DFT results

Formula, Symmetry, Case, Theory, Remark, Result, expt.
C10H2Cl2O2S2, P2_1/c, at 8 GPa, PET-OMat-S+D3(BJ) (machine-learned potential), -, average volume per atom 10.7 Å³/atom, "C10H2Cl2O2S2 (P21/c) at ambient pressure: volume = 14.55 Å³/atom (100 K, diffraction)"
Ni2InSn3, P4_2/mcm, -, PBEsol, -, average volume per atom 19.5 Å³/atom, -
L21 VFe2Al, -, -, LDA, -, density of states within about 0.2 eV of the Fermi energy 0.118 states/eV per atom, -
Hf5In2Sn, I4/mmm, -, PBEsol, -, formation energy per atom -0.29 eV/atom, -
TiWS2Se2, P-3m1, +1% biaxial strain in the (0001) plane, r2SCAN+D3(BJ), -, εzz (z normal to the (0001) plane) -0.335 %, -
LiRuSe3, R-3, -, SevenNet-l3i5 (machine-learned potential), -, Voigt–Reuss–Hill shear modulus 12.13 GPa; Young's modulus E in the Hill approximation 33.92 GPa; elastic stiffness coefficient c11 92.69 GPa; elastic stiffness coefficient c12 50.87 GPa; elastic stiffness coefficient c13 43.08 GPa; elastic stiffness coefficient c33 59.60 GPa, -
YTi2Ir2, I4/mmm, -, r2SCAN+rVV10, -, density of states within about 0.2 eV of the Fermi energy 0.913 states/eV per atom, -
MnFe3In4, P4/mmm, -, PBEsol, -, net spin moment 1.17 μB per atom, -
C16H11ClO, P1, -, HSE06+BSE, -, Eb^exc of the direct-exciton ground state 1.865 eV; lowest dipole-allowed exciton energy 2.281 eV, -
KInP2S7, C2, at 2 GPa, HSE06, -, average electron effective mass 1.39 m₀, -
Pb6CdS7, I4/mmm, -, PET-OMat-S (machine-learned potential), -, elastic stiffness coefficient c44 11.17 GPa; VRH Poisson's ratio 0.270; longitudinal sound velocity vl (polycrystalline) 3.183 km/s; S-wave velocity of the polycrystalline material 1.788 km/s; Debye temperature from elastic constants 198.9 K, -
BaLi2Ga, R-3m, on the lattice of BaCu2Ga, TM, -, theoretical band gap 0.00 eV, -
γ-nitrogen (N), -, -, HSE06+D3, -, density ρ 1.106 g/cc; mean NN distance 1.102 Å; cell length c 5.304 Å; closest interatomic contact involving nitrogen 1.102 Å, N2 (solid): density = 1.04 g/cm³ (solid state)
Co4Cu3, I4/mmm, on the lattice of Co4Pt3, PBEsol+DMFT, -, largest local d moment surviving at long times in the paramagnet 1.483 μ_B; highest instantaneous on-site magnetic moment of the d electrons 1.829 μ_B; quasiparticle mass renormalization 6.154, -
simple cubic Si, -, -, PBEsol, -, average volume per atom 16.0 Å³/atom, "Si (Fd-3m): volume = 20.02 Å³/atom (298 K, diffraction)"
Co7SnAl4, P-3m1, -, r2SCAN, doubtful, elastic stiffness coefficient c44 64.68 GPa; VRH Poisson's ratio 0.275; longitudinal sound velocity vl (polycrystalline) 6.047 km/s; S-wave velocity of the polycrystalline material 3.370 km/s; Debye temperature from elastic constants 482.8 K, -
Hf2ZnO, Cmcm, -, PBEsol, -, density of states within about 0.2 eV of the Fermi energy 0.455 states/eV per atom, -
C7BrF4N, Pna2_1, at 2 GPa, LDA, -, average volume per atom 11.7 Å³/atom, "C7BrF4N (Pna21) at ambient pressure: volume = 14.34 Å³/atom (180 K, diffraction)"
monoclinic fergusonite LuNbO4, -, -, r2SCAN+SOC, -, average volume per atom 11.8 Å³/atom, -
MgZn3S4, P-43m, -, PET-MAD-S 1.6+D3(BJ) (machine-learned potential), -, compression modulus 73 GPa, -
wurtzite ZnSe, P6_3mc, -3% uniaxial strain along [11-20], PBEsol, -, orientationally averaged effective hole mass (harmonic average) 0.257 m₀; ΔE vs. the undeformed cell 5.131 meV per atom; uniaxial stress σ (positive in tension) -2.474 GPa, unstrained ZnSe (F-43m): hole mass = 0.6 m_e (density-of-states)
NiAs-type BaO, P63/mmc, -1.6% biaxial strain in the (11-20) plane, r2SCAN+rVV10, -, theoretical band gap 2.83 eV, unstrained BaO (Fm-3m): band gap = 4.2 eV (single crystal)
Li2CaGeSe4, I-42m, -, AM05, -, average volume per atom 22.8 Å³/atom, -
Ge7C, P-43m, -0.8% biaxial strain in the (111) plane, CHGNet 0.3.0 (machine-learned potential), -, average volume per atom 20.2 Å³/atom, -
RbKBa2Sb2, P-6m2, -, PBEsol, -, formation energy per atom -0.82 eV/atom, -
MgMn2GeO6, R3, on the lattice of MgMn2SnO6, PBEsol, -, largest local spin magnetic moment μ_spin 4.199 μ_B, -
LaY3Ag2, P4/mmm, -, HSE06, -, average volume per atom 28.3 Å³/atom, -
MgCu2I4, I-42m, -, MACE-MPA-0+D3(BJ) (machine-learned potential), -, formation energy per atom -0.73 eV/atom, -
Nb6Re7, R-3m, -, HSE06, -, density of states within about 0.4 eV of the Fermi energy 0.725 states/eV per atom, -
Ti2Nb3Ru5, P4/mmm, -, AM05, -, density of states within about 0.2 eV of the Fermi energy 0.938 states/eV per atom, -
BeHgZnS3, Imm2, -, MACE-MPA-0 (machine-learned potential), -, average volume per atom 20.0 Å³/atom, -
Rh2Pt7, Fmmm, on the lattice of Co2Pt7, LDA, -, density of states within about 0.2 eV of the Fermi energy 1.785 states/eV per atom, -